magnesium metagermanate (space group #12) / RPBE / cell volume per atom: 11.9 Å^3/atom; vs measured: MgGeO3 (C2/c): volume = 10.88 Å³/atom (293 K, diffraction)